First-principles data

As measured, SiP (Cmc21) has a formation enthalpy of -61.9 kJ/mol (298 K). Within revTPSS, orthorhombic SiP is found to have a formation energy from the elements of -0.2 eV per atom.
In the lab, RbI (Fm-3m) shows a zone-centre TO phonon of 74.3 cm⁻¹ (rock-salt). Within HSE06+D3, NaCl-type RbI is found to have a TO phonon frequency at Γ of 84.7 cm^-1.
In the lab, Cr2HgS4 (Fd-3m) shows a saturation moment per atom of 0.8571 μB (2 K, SQUID magnetometry). spinel Cr₂HgS₄ was studied in revPBE, where its magnetic moment per atom equals 0.9 Bohr magnetons per atom.
As measured, Cu12Sb4S13 (I-43m) has a formation enthalpy of -929 kJ/mol (at 298 K, by electromotive force measurements). Within LAK, Cu₁₂Sb₄S₁₃ tetrahedrite is found to have a formation energy from the elements of -0.4 eV per atom.
Within r2SCAN+rVV10, CePt2 (Fd-3m) is found to have a magnetic moment per atom of 0.3 Bohr magnetons per atom.
MnP-type IrSi (Pnma) was studied in r2SCAN+D3, where its magnetic moment per atom equals 0.0 Bohr magnetons per atom.
AgGdGe (P-62m) was studied in r2SCAN0, where its spin magnetic moment of Gd equals 7.13 μB.
Experimentally, Nb2Bi2SrO9 (Cmc21) has a = 25, b = 5.506, c = 5.506 Å (diffraction, on the paper's own axes). Within MS2, Nb₂Bi₂SrO₉ (Cmc2₁) is found to have a unit-cell parameter a of 24.904 Å, a lattice parameter b of 5.563 Å and a c of 5.578 Å.
In the lab, Be4B (P4/nmm) shows a shear modulus of 135 GPa (ceramic, contains BeO and BeB2 impurities, some porosity) and a Poisson's ratio of 0.094 (ceramic, 1.5% voids). Within BEEF-vdW, Be₄B (P4/nmm) is found to have a rigidity modulus μ of the isotropic aggregate of 154 GPa, a Young's modulus of a randomly oriented polycrystal of 341 GPa, a ν_iso of 0.106, a C11 of 387 GPa, a C12 of -10.3 GPa and a C13 of 61.8 GPa.
Experiment gives CdSnP2 (I-42d) a refractive index of 3.1 (chalcopyrite, at 1600 nm). Within HSEsol, chalcopyrite CdSnP2 (I-42d) (remark: of the electrons alone, at long wavelengths) is found to have a refractive index of 3.14 and an optical anisotropy Δn of 0.0334.
Experimentally, CoCO3 (R-3c) has a formation enthalpy of -716 kJ/mol (hexagonal). Within PBE+D3, CoCO₃ (R-3c) (remark: D3 may have made this false) is found to have a formation energy from the elements of -1.1 eV per atom.
Experimentally, Eu3S4 (I-43d) has a volume of 22.14 Å³/atom (diffraction). Within PBE+D3, Eu3S4 (I-43d) is found to have a mean atomic volume of 22 Å3/atom.
When Cs (Im-3m) is measured, the C11 is 2.47 GPa (bcc, single crystal, 78 K), the C12 is 2.06 GPa (cubic, single crystal, 78 K) and the C44 is 1.48 GPa (bcc, single crystal, 78 K). Within rVV10, Cs (Im-3m) (remark: from a calculation that gave no moduli) is found to have a C11 of 2.7 GPa, a C12 of 2.4 GPa, a C13 of 2.4 GPa, a C33 of 2.7 GPa, a C44 of 1.7 GPa and a C66 of 1.7 GPa.
Experiment gives CsHoZnTe3 (Cmcm) a volume of 35.31 Å³/atom (153 K, diffraction). Within SCAN, CsHoZnTe3 (Cmcm) is found to have a mean atomic volume of 36 Å3/atom.
brown phase CuNd₂BaO₅ was studied in r2SCAN+D3 (remark: 4f moments left out), where its spin magnetic moment of Cu equals 0.61 μB.
In experiments on GaS (P63/mmc), the C33 is 35.8 GPa (β, single crystal, Brillouin scattering), the C44 is 8.1 GPa (β, single crystal, Brillouin scattering) and the C66 is 44.3 GPa (Brillouin scattering by Polian et al.). Within DFT-LDA, beta-GaS is found to have a C33 of 36.8 GPa, a C44 of 9.8 GPa and a C66 of 45.2 GPa.
When Mn2Hf (P63/mmc) is measured, the formation enthalpy is -61 kJ/mol, or -0.21 eV per atom (give or take 0.021, by direct synthesis calorimetry). C14 Laves phase Mn₂Hf was studied in r2SCAN+rVV10, corrected for spin-orbit coupling, where its formation energy from the elements equals -0.2 eV per atom.
Within r2SCANh, B1 SrTe is found to have a formation energy from the elements of -2.1 eV per atom.
Experimentally, CrSi2 (P6222) has a smallest direct gap of 0.67 eV (optical absorption). Within r2SCANh, hexagonal CrSi₂ is found to have a calculated direct band gap of 1.48 eV.
When Rh2S3 (Pbcn) is measured, a = 8.462, b = 5.985, c = 6.138 Å (diffraction, on the paper's own axes). bowieite (Rh₂S₃) was studied in LAK, where its unit-cell parameter a equals 8.678 Å, its lattice parameter b equals 6.103 Å and its c equals 6.282 Å.
Experimentally, SrWO4 (I41/a) has a static permittivity of 8.6 (powder, microwave permittivity measurement). scheelite SrWO4 (I41/a) was studied in r2SCAN+D4, where its low-frequency dielectric constant equals 9.
As measured, HfB2 (P6/mmm) has a bulk modulus of 222 GPa. Within r2SCAN+D3, AlB2-type HfB₂ is found to have a B0 of 262 GPa.
Measurements on Ca(OH)2 (P-3m1) find a = 3.58 Å (given as in-layer Ca-Ca distance). Within LAK, Ca(OH)2 (P-3m1) is found to have a unit-cell parameter a of 3.597 Å and a c of 4.820 Å.
As measured, CsBr (Pm-3m) has a highest zone-centre phonon of 76.39 cm⁻¹ (measured phonon dispersion). B2 CsBr was studied in PET-MAD, harmonic, on a structure that the potential relaxed and DFT didn't (remark: without LO-TO splitting), where its highest Γ-point phonon frequency equals 71 cm^-1.